Computed values

DFT-PBEsol gives monoclinic hafnium tungsten titanium oxide (HfWTi2O8) (Cm) (uniaxial strain ∥ [010]: +1.5%) a volume of 13 Å³/atom. DFT (LDA) gives trigonal ordered ZnS0.75Se0.25 (P3m1) a calculated band gap of 1.5 eV. DFT-PBEsol predicts that MoIr (R-3m) has a volume of 15 Å³/atom. In the lab, MoIr (Pmma) shows a volume of 14.64 Å³/atom (diffraction). DFT-PBEsol gives rhombohedral bismuth titanium oxide (BiTiO3) (R3m) a volume of 12 Å³/atom. DFT-PBE gives monoclinic zirconium tungsten selenide (ZrWSe4) (Pc) a density of states within about 0.4 eV of the Fermi level of 0.520 states/eV per atom. DFT (r2SCAN) predicts that HfZr2TiO8 (Cm) (-2.4% uniaxial strain along [100]) has a longest distance from Ti to its first shell of neighbours of 2.027 Å and a mean transverse strain of 0.827 %. MACE-MPA-0 (machine-learned potential) gives tetragonal magnesium thallium arsenide (Mg2Tl3As3) (P4mm) (remark: doubtful: it relaxed to a cell whose proportions differ from the given one's by over 8%; without LO-TO splitting) a highest zone-center phonon of 208 cm-1. PET-OMat-S (machine-learned potential) predicts that cubic lithium tungsten oxide (Li2WO4) (Fd-3m) has a volume of 11 Å³/atom. Measurements on Li2WO4 (C2/c) find a volume of 10.36 Å³/atom (diffraction). DFT (r2SCAN) predicts that YLuTa2O8 (P2) has a calculated smallest direct gap of 4.906 eV. DFT-PBEsol predicts that CsCl-type RuAl has a density of states within about 0.2 eV of the Fermi level of 0.809 states/eV per atom and a mean Fermi velocity of 5.494 10⁵ m/s. rev-vdW-DF2 gives BAs (Fmm2) (remark: doubtful) a lattice constant b of 7.572 Å. LAK predicts that cubic nickel mercury carbide (Ni3HgC) (Pm-3m) has a density of states within about 0.2 eV of the Fermi level of 0.796 states/eV per atom. DFT-PBE predicts that tetragonal Na5CoSO2 (P4/mmm) ((001)-plane biaxial strain: -0.5%) has a strain normal to the (001) plane of 0.214 %. non-SCC DFTB (tight binding) gives orthorhombic SiO2 (Imma) ((100)-plane biaxial strain: -0.8%) a volume of 18 Å³/atom. When unstrained SiO2 (P3121) is measured, the volume is 12.58 Å³/atom (diffraction). DFT-PBE predicts that β-Ge3N4 (P63/m) (uniaxial strain ∥ [1-100]: +1.5%) has a volume of 13 Å³/atom. PBE+U predicts that orthorhombic sodium silver iron oxide (NaAgFeO2) (Cmc21) has a magnetic moment of 0.8 μB/atom. DFT-PBE predicts that SiGe2 (Pnnm) (remark: without LO-TO splitting) has a highest zone-center phonon of 302 cm-1. DFT-PBE gives trigonal lanthanum lutetium aluminum oxide (LaLuAl2O6) (P-3m1) a volume of 13 Å³/atom. DFT (r2SCAN) predicts that trigonal In3Al3N5P (P3m1) ((0001)-plane biaxial strain: -0.75%) has a volume of 14 Å³/atom. PBE+U predicts that ZnIn2PbO6 (P-6m2) has a calculated band gap of 0.0 eV. DFT-PBE gives rutile TiO2 ((100)-plane biaxial strain: +3%) a lowest optical phonon at the zone centre (negative if imaginary) of -187.9 cm⁻¹. revTPSS predicts that tetragonal ordered InP0.5As0.5 (P-4m2) ((001)-plane biaxial strain: +2.4%) has a volume of 28 Å³/atom. PBE+U predicts that tetragonal cobalt nickel oxide (CoNi6O8) (I4/mmm) has a largest spin moment on one atom of 1.750 μB. DFT-PBEsol predicts that triclinic ordered BaHf0.75Zr0.25S3 (P-1) (uniaxial strain ∥ [001]: -1%) has an electron effective mass of 0.28 m_e. DFT-PBE gives orthorhombic Fe2RuPd2Ni3 intermetallic (Pmm2) (remark: doubtful) a density of states within about 0.2 eV of the Fermi level of 1.075 states/eV per atom. DFT-PBE predicts that tetragonal ordered Al0.5Ga0.5P (P-4m2) has a hole mass (harmonic mean over directions) of 0.273 m_e, a shear modulus (Hill average) of 49.10 GPa, a Young's modulus (Hill average) of 122.2 GPa, an elastic constant C11 of 154.2 GPa and an elastic constant C12 of 28.25 GPa. PET-MAD-S 1.6 (machine-learned potential) gives orthorhombic AgCuSn2 intermetallic (Pmm2) a volume of 21 Å³/atom. DFT-PBEsol predicts that orthorhombic Na2SiO3 (Cmc21) ((010)-plane biaxial strain: -1%) has a calculated smallest direct gap of 4.231 eV. rev-vdW-DF2 gives h-BN (P63/mmc) (uniaxial strain ∥ [1-100]: +2%) (remark: doubtful) a hole mass (harmonic mean over directions) of 0.957 m_e. DFT-PBEsol gives orthorhombic lead germanide (Pb3Ge5) (C222) a density of states within about 0.2 eV of the Fermi level of 0.453 states/eV per atom. LAK gives monoclinic ordered In0.75Ga0.25Te0.25Se0.75 (Cm) an electron effective mass of 0.14 m_e. DFT-PBE predicts that monoclinic cadmium zirconium tantalum oxide (CdZrTa2O8) (Cm) has an electron effective mass of 1.18 m_e.